First-principles data

crystal & space group & case & functional & remark & highest Γ-point phonon frequency [1/cm] & measured \\
\hline
trigonal BaEuSi$_{4}$ & P$\bar{3}$m1, trigonal & - & PET-OMat-S (machine-learned potential) & without LO-TO splitting & 403 & - \\
zinc-blende AlP & F-43m & +1.5% biaxial strain in the (001) plane & RPBE & without LO-TO splitting & 413 & unstrained AlP (zincblende, F-43m): zone-centre TO phonon 440 cm⁻¹ \\
cubic caesium iodide & Fm$\bar{3}$m, cubic & +1.5% biaxial strain in the (001) plane & PBE+D3(BJ) & without LO-TO splitting & 67 & unstrained CsI (Pm-3m): highest zone-centre phonon 63.71 cm⁻¹ (measured phonon dispersion) \\
B1 rubidium hydride & - & +1.5% biaxial strain in the (001) plane & vdW-DF-cx & without LO-TO splitting & 449 & - \\
Y4Bi3Sb & Pm-3m & +4.5% shear strain between [110] and [001] & MACE-MPA-0 (machine-learned potential) & without LO-TO splitting & 149 & - \\
InGa2AlP4 & P-4m2 & +4.5% uniaxial strain along [001] & DFT (PBEsol) & without LO-TO splitting & 437 & - \\
β-tungsten silicide & - & +0.8% biaxial strain in the (0001) plane & SevenNet-l3i5 (machine-learned potential) & without LO-TO splitting & 356 & WSi2 (I4/mmm): highest zone-centre phonon 450 cm⁻¹ (film, Raman scattering) \\
tetragonal lanthanum copper oxyselenide & P4/nmm, tetragonal & +1% biaxial strain in the (001) plane & DFT (PBEsol) & without LO-TO splitting & 428 & - \\
cubic cesium silicofluoride & Fm$\bar{3}$m, cubic & - & CHGNet 0.3.0 (machine-learned potential) & without LO-TO splitting & 678 & highest zone-centre phonon 723 cm⁻¹ (powder, infrared absorption in Nujol mull) \\
TiSiC2 & P63mc & -1.5% biaxial strain in the (0001) plane & DFT (PBEsol) & without LO-TO splitting & 813 & - \\
hexagonal diamond (carbon) & - & - & DFT (PBE) & without LO-TO splitting & 1296 & C (diamond, Fd-3m): highest zone-centre phonon 1332 cm⁻¹ (single crystal, T2g, Raman) \\
ferroelectric lithium metaniobate & - & -1% uniaxial strain along [11-20] & DFT (PBE) & without LO-TO splitting & 860 & unstrained LiNbO3 (R-3): highest zone-centre phonon 738 cm⁻¹ (powder, Raman scattering) \\
rock-salt stannous selenide & - & -0.75% uniaxial strain along [001] & DFT (PBEsol) & without LO-TO splitting & 51 & - \\
rhombohedral Ti$_{3}$Nb$_{2}$N$_{5}$ & R$\bar{3}$m, rhombohedral & - & DFT (PBEsol) & without LO-TO splitting & 601 & - \\
Mg2SiO4 & P-3m1 & +2% uniaxial strain along [0001] & MACE-MPA-0 (machine-learned potential) & without LO-TO splitting & 889 & unstrained Mg2SiO4 (Fd-3m): highest zone-centre phonon 834 cm⁻¹ (Raman) \\
rhombohedral B$_{5}$As$_{2}$Sb$_{3}$ & R3m, rhombohedral & - & PET-OMat-S (machine-learned potential) & without LO-TO splitting & 669 & - \\